DFT results

DFT-PBE run on cubic mercury difluoride, P = 6 GPa finished: V/N = 14.0 A^3/atom; vs experimental value: HgF2 (Fm-3m) at ambient pressure: volume = 14.17 Å³/atom (diffraction)
SCAN run on hcp elemental ruthenium (space group P6_3/mmc), P = 1.5 GPa finished: V/N = 13.3 A^3/atom; vs experimental value: Ru (P63/mmc) at ambient pressure: volume = 13.55 Å³/atom (diffraction)